rVV10 run on CuSnO₂ in P4/nmm, tetragonal finished: average volume per atom = 15 Å³/atom
GFN1-xTB (tight binding) run on GaAl4As5 in R3m finished: average volume per atom = 22 Å³/atom
DFT (PBE) run on Ca4Al6O13 in I-43m, -2% biaxial strain in the (001) plane (remark: doubtful) finished: hole eff. mass (directional harmonic avg.) = 5.601 m0
DFT (PBEsol) run on Mo₃P in I4̄2m, tetragonal, -2.25% [001] uniaxial strain finished: average DOS within approximately ±0.4 eV of the Fermi level = 0.685 states/eV per atom, strain energy = 7.839 meV/atom, uniaxial normal stress (compression negative) = -7.823 GPa
MACE-MPA-0+D3(BJ) (machine-learned potential) run on PbHgTe₂ in R3m, rhombohedral, +3.6% biaxial strain parallel to (0001) finished: strain energy = 12.51 meV/atom, mean in-plane stress (negative in compression) = 1.384 GPa
DFT (r2SCAN) run on In₂GaAlAs₄ in Cm, monoclinic, in the In₂GaAlP₄ lattice finished: theoretical smallest valence-to-conduction band gap at the same k-point = 1.307 eV
DFT (LDA) run on D023-ZrGa3 in I4/mmm finished: average DOS within approximately ±0.2 eV of the Fermi level = 0.224 states/eV per atom
PET-OMAD-S (machine-learned potential) run on ScAgSTe in Pmm2, orthorhombic finished: average volume per atom = 22 Å³/atom
DFT (PBE) run on B1 TiC finished: average DOS within approximately ±0.2 eV of the Fermi level = 0.150 states/eV per atom, average v_F = 5.707 10⁵ m/s, polycrystalline shear modulus in the Voigt-Reuss-Hill approximation = 181.1 GPa, Young's modulus (Voigt–Reuss–Hill average) = 439.1 GPa, elastic constant C11 = 519.9 GPa, elastic constant C12 = 121.2 GPa; vs lab value: shear modulus 193 GPa (298 K), Young's modulus 448 GPa (cubic), C11 513 GPa (single crystal, 298 K), C12 113 GPa
DFT (PBE) run on ZrZnP in P6̄2m, hexagonal, +1.2% [0001] uniaxial strain finished: average volume per atom = 16 Å³/atom
RPBE run on MnZn in Pm3̄m, cubic finished: net spin moment = 1.8 μB/atom
DFT (PBE) run on Li₂LaSn in Fm3̄m, cubic finished: average volume per atom = 22 Å³/atom
PBE+D3(BJ) run on InS in C2/m, monoclinic, +3% biaxial strain parallel to (010) (remark: without LO-TO splitting) finished: maximum zone-center phonon frequency (no LO-TO splitting) = 273 1/cm; vs lab value: unstrained InS (Pnnm): highest zone-centre phonon 317.6 cm⁻¹ (single crystal, 300 K, Raman scattering)
PBE+D3(BJ) run on In₂GaBi₃ in C222, orthorhombic, -1.6% biaxial strain parallel to (100) finished: average DOS within approximately ±0.4 eV of the Fermi level = 0.374 states/eV per atom
PET-OMat-S (machine-learned potential) run on Zn₂SSe in P3m1, trigonal, -4.5% biaxial strain parallel to (0001) finished: average volume per atom = 21 Å³/atom
DFT (PBE) run on TaNb2 in Fmmm, -1.6% biaxial strain in the (001) plane finished: a-axis lattice constant = 3.258 Å, b lattice parameter = 4.623 Å, c = 14.35 Å, crystallographic density D_x = 11.27 g/cm^3, nearest-neighbor distance averaged over all atoms = 2.828 Å, shortest Nb nearest-neighbour distance = 2.828 Å
DFT (PBE) run on GeO₂ in C222₁, orthorhombic finished: theoretical bandgap energy = 3.3 eV; vs lab value: GeO2 (rutile, P42/mnm): optical gap 5.35 eV (direct-allowed transition)
DFT (PBEsol) run on shandite-type Ni₃Tl₂S₂, +1.5% biaxial strain parallel to (101̄0) finished: average DOS within approximately ±0.2 eV of the Fermi level = 0.642 states/eV per atom, strain energy = 2.205 meV/atom, mean in-plane stress (negative in compression) = 1.433 GPa
DFT (PBEsol) run on beta-Mg₃As₂, (101̄0) biaxial strain, ε_∥ = +2%, ε_⊥ = 0 finished: hole eff. mass (directional harmonic avg.) = 0.145 m0, strain energy = 6.304 meV/atom, mean in-plane stress (negative in compression) = 2.326 GPa
DFT (PBE) run on SiC in P63/mmc finished: crystallographic density D_x = 3.924 g/cm^3, nearest-neighbor distance averaged over all atoms = 2.040 Å, a-axis lattice constant = 2.871 Å, c = 4.754 Å, shortest Si nearest-neighbor distance = 2.040 Å; vs lab value: SiC (hexagonal, P63mc): density 3.2 g/cm³ (300 K)
r²SCAN+D3(BJ) run on Ca₂P in R3̄m, rhombohedral, (0001) biaxial strain, ε_∥ = -1.5%, ε_⊥ = 0 finished: average DOS within approximately ±0.2 eV of the Fermi level = 0.488 states/eV per atom, average v_F = 3.605 10⁵ m/s, strain energy = 4.225 meV/atom, mean in-plane stress (negative in compression) = -1.280 GPa
DFT (PBEsol) run on WMoO6 in P4cc, -1.5% uniaxial strain along [001] finished: mean ε_trans = 0.246 %
DFT (PBE) run on wurtzite InP in P63mc finished: elastic constant C33 = 118.7 GPa, elastic constant C44 = 25.86 GPa, Poisson's ratio (Hill) = 0.279, hardness (Vickers, empirical estimate) = 4.655 GPa, polycrystalline longitudinal sound velocity = 4.688 km s⁻¹, polycrystalline shear wave velocity = 2.596 km s⁻¹; vs lab value: InP (F-43m): microindentation hardness 4.1 GPa, longitudinal speed of sound 5.16 km/s; InP (zincblende, F-43m): Poisson's ratio 0.369 (single crystal, 300 K, stress and transverse strain within {111} plane, from measured elastic constants, ultrasonic wave velocities), transverse speed of sound 3.1 km/s (300 K)
RPBE run on Li₂Be₂SiS in P4mm, tetragonal finished: hole eff. mass (directional harmonic avg.) = 0.527 m0
DFT (PBEsol) run on Ba₃Ag₂ in R3̄, rhombohedral, +1% [112̄0] uniaxial strain finished: theoretical bandgap energy = 0.0 eV
CHGNet 0.3.0 (machine-learned potential) run on Ba2MgCrO6 in P4/mmm finished: polycrystalline shear modulus in the Voigt-Reuss-Hill approximation = 41.20 GPa, Young's modulus (Voigt–Reuss–Hill average) = 107.5 GPa, elastic constant C11 = 157.7 GPa, elastic constant C12 = 65.71 GPa, elastic constant C13 = 65.80 GPa, elastic constant C33 = 120.3 GPa
DFT (r2SCAN) run on ZnCdIn₄Se₈ in C2, monoclinic finished: average volume per atom = 28 Å³/atom
SevenNet-l3i5 (machine-learned potential) run on Al₅PAs₃Sb in R3m, rhombohedral (remark: without LO-TO splitting) finished: maximum zone-center phonon frequency (no LO-TO splitting) = 389 1/cm
DFT (PBE) run on GaAl₅N₆ in R32, rhombohedral finished: average volume per atom = 10 Å³/atom
rev-vdW-DF2 run on WSnSe₄ in P6̄m2, hexagonal finished: average DOS within approximately ±0.2 eV of the Fermi level = 0.323 states/eV per atom
DFT (PBE) run on B3 HfN (remark: without LO-TO splitting) finished: maximum zone-center phonon frequency (no LO-TO splitting) = 480 1/cm
DFT (PBE) run on willemite-II Si₃N₄ finished: crystallographic density D_x = 3.380 g/cm^3, nearest-neighbor distance averaged over all atoms = 1.761 Å, a-axis lattice constant = 6.508 Å, mean distance d_avg of the 4 nearest atoms from the Si site = 1.761 Å; vs lab value: Si3N4 (hexagonal): density 3.17 g/cm³